Sc$_{3}$Ti$_{5}$C$_{8}$ (R$\bar{3}$m) | PET-OMat-S (machine-learned potential) | energy of formation: -0.62 eV per atom
CdRu$_{2}$P (Cmcm) | DFT (PBEsol) | energy of formation: -0.29 eV per atom
Sc$_{4}$In$_{2}$BN$_{7}$ (I4mm) | DFT (PBEsol) | energy of formation: -0.90 eV per atom
ordered Pb$_{3}$CdTe$_{0.5}$S$_{0.5}$Se$_{3}$ (I4mm) | MS-B86bl (remark: doubtful: it includes the strain energy of another functional's geometry) | energy of formation: -0.41 eV per atom
MgAl$_{2}$Se$_{2}$S$_{2}$ (P$\bar{4}$) | HSE06 hybrid DFT | energy of formation: -1.23 eV per atom
HfSnS$_{3}$Te (P3m1) | r2SCAN+rVV10 | energy of formation: -1.05 eV per atom
Tl2CdPbS4 (I-42m) | HSE06 hybrid DFT (remark: doubtful: it includes the strain energy of another functional's geometry) | energy of formation: -0.33 eV per atom
ordered Sn$_{0.3125}$Ge$_{0.625}$Si$_{0.0625}$ (P3m1) | AM05 (remark: doubtful: it includes the strain energy of another functional's geometry) | energy of formation: 0.08 eV per atom
MoVGaC (P$\bar{3}$m1) | r2SCAN+rVV10 | energy of formation: -0.39 eV per atom
WGaI$_{6}$ (F$\bar{4}$3m) | r2SCAN+SOC | energy of formation: -0.22 eV per atom
ordered Sc$_{2}$Sn$_{0.5}$Ge$_{0.5}$Se (P2/m) | r2SCAN meta-GGA | energy of formation: -1.32 eV per atom
HfIr$_{5}$Al$_{4}$ (P4/mmm) | BLYP (remark: doubtful: it includes the strain energy of another functional's geometry) | energy of formation: -0.96 eV per atom
Sb$_{4}$Se$_{2}$S$_{3}$ (C2/c) | rev-vdW-DF2 | energy of formation: -0.17 eV per atom
Ta7Pd6 (R-3m) | HSE06 hybrid DFT | energy of formation: -0.26 eV per atom
Rb$_{2}$Ga$_{2}$As$_{2}$O (C2/m) | DFT (PBEsol) | energy of formation: -0.86 eV per atom
CsHfCl$_{3}$ (P6$_{3}$/mmc) | MACE-MPA-0 (machine-learned potential) | energy of formation: -1.66 eV per atom
CaNb$_{2}$Se$_{6}$ (C2/m) | MS-B86bl | energy of formation: -0.79 eV per atom
MnRu$_{5}$Ga$_{4}$ (P4/mmm) | MACE-MPA-0 (machine-learned potential) | energy of formation: -0.28 eV per atom
lithium niobate-type MgTiO$_{3}$ | DFT-LDA (remark: doubtful: it includes the strain energy of another functional's geometry) | energy of formation: -3.22 eV per atom [experiment: MgTiO3 (R-3): formation enthalpy = -1570 kJ/mol, or -3.26 eV/atom (298 K, Kubaschewski's thermochemical tables)]
SrFeSn$_{2}$Ge (I4mm) | r2SCAN meta-GGA | energy of formation: -0.20 eV per atom
VMnFeGa (P-43m) | r2SCAN meta-GGA (remark: doubtful: the cell isn't fully relaxed) | energy of formation: -0.16 eV per atom
W2VS4Te2 (P3m1) | rev-vdW-DF2 | energy of formation: -0.67 eV per atom
Ge$_{3}$Si$_{6}$C (R3m) | PET-OMAD-S (machine-learned potential) | energy of formation: 0.20 eV per atom
V$_{3}$Se$_{4}$Te$_{2}$ (P$\bar{6}$m2) | r2SCAN+D3(BJ) | energy of formation: -0.65 eV per atom
Ru$_{7}$Ga$_{3}$ (C2/m) | DFT (PBEsol) | energy of formation: 0.00 eV per atom
CrAgTe$_{4}$ (P2/m) | HSE06 hybrid DFT (remark: doubtful: it includes the strain energy of another functional's geometry) | energy of formation: -0.17 eV per atom
BaNiPdP$_{4}$ (I$\bar{4}$m2) | HSE06 hybrid DFT | energy of formation: -0.74 eV per atom
Cu2Te (P21/c) | vdW-DF3-opt2 | energy of formation: 0.06 eV per atom [experiment: Cu2Te (phase not stated): formation enthalpy = -41.8 kJ/mol (298.15 K)]
RhInCu$_{2}$ (Pmm2) | MS-B86bl (remark: doubtful: it includes the strain energy of another functional's geometry) | energy of formation: 0.00 eV per atom
Au$_{3}$NbTe$_{4}$ (Ima2) | vdW-DF2 (remark: doubtful: it includes the strain energy of another functional's geometry) | energy of formation: 0.13 eV per atom
Al$_{3}$S$_{4}$ (C2/m) | r2SCAN+D4 | energy of formation: -1.10 eV per atom
YCu3Al2 (Cmmm) | BLYP (remark: doubtful: it includes the strain energy of another functional's geometry) | energy of formation: -0.44 eV per atom